calcium subnitride (Ca₂N) (R3̄m, rhombohedral), (112̄0) face, 5.3 Å film; LDA; workfunction: 2.57 eV; vs lab value: Ca2N (R-3m): work function 2.6 eV (photoemission)
SnTaSe₄ (P2/m, monoclinic), nanosheet, 2 layers; LDA; workfunction: 5.62 eV
ScGeSbTe4, neutral Te-on-Sc antisite in a sheet, 28-atom cell; vdW-DF (remark: doubtful); workfunction: 5.00 eV
Bi₂Pt₂ScLu(112̄0) slab (R3m, rhombohedral), 9.3 Å film; PBE; workfunction: 3.77 eV
Sn₄CuAu₃(100) slab (C2/m, monoclinic), 16.1 Å film; revPBE+D3(BJ); workfunction: 4.44 eV
W₂Ta(001) slab (Fmmm, orthorhombic), 13.6 Å film; r2SCAN; workfunction: 4.92 eV
TiGe(0001) slab (P6₃/mmc, hexagonal), 12.7 Å film; PBEsol; workfunction: 4.59 eV
ReWSe₄ (Cm, monoclinic), nanosheet, 3 layers; r2SCAN; workfunction: 4.28 eV
niobium stannide (Nb₃Sn), (111)-oriented film, about 7 Å thick; PBEsol; workfunction: 4.65 eV
lithium iron arsenide (LiFeAs) (P4/nmm, tetragonal), (100) face, 9.3 Å film; PBEsol (remark: doubtful); workfunction: 4.21 eV
Pd₂ZnMn(110) slab (Pmmm, orthorhombic), 9.0 Å film; RPBE; workfunction: 4.40 eV
WGeSi, (010)-oriented film, about 8 Å thick ({001} on the underlying tetragonal axes), with Ta for the outermost Ge; PBEsol; workfunction: 3.60 eV
trigonal tellurium(0001) slab (P3₁21, trigonal), 9.9 Å film; PBE; workfunction: 4.46 eV; vs lab value: Te (hexagonal, P3121): work function 4.95 eV
NbTiSi₄(110) slab (F222, orthorhombic), 6.2 Å film; PBEsol; workfunction: 4.23 eV
AgAu₅, (100)-oriented film, about 14 Å thick ({111} on the underlying cubic axes), with Pt for the outermost Au; PBEsol; workfunction: 5.97 eV
palladium monoselenide (PdSe) (P6₃/mmc, hexagonal), (112̄0) face, 5.7 Å film; LDA; workfunction: 5.18 eV
Ge₅C(100) slab (Imm2, orthorhombic), 5.7 Å film; PBE; workfunction: 4.75 eV
Hf₃S₄(001) slab (C2/m, monoclinic), 16.9 Å film; PBE; workfunction: 3.44 eV
bcc elemental iron(001) slab, 10.1 Å film; PBEsol; workfunction: 4.03 eV; vs lab value: work function 4.68 eV (bcc, single crystal, (001) face)
hcp aluminium(0001) slab, 11.7 Å film; PBE; workfunction: 4.13 eV; vs lab value: Al (Fm-3m): work function 4.25 eV
ullmannite-type PdSbS(001) slab, 6.3 Å film; r2SCAN+rVV10; workfunction: 4.96 eV
CoFe (P-6m2), (11-20) surface, 4.9 Å film; LDA (remark: doubtful); workfunction: 4.34 eV
TiHfSe₄, Sb incorporated on the Hf sublattice in a sheet, 1 in 6; PBEsol; workfunction: 5.53 eV
CrTiC₂(112̄0) slab (R3̄m, rhombohedral), 7.3 Å film; optB86b-vdW (remark: doubtful); workfunction: 4.57 eV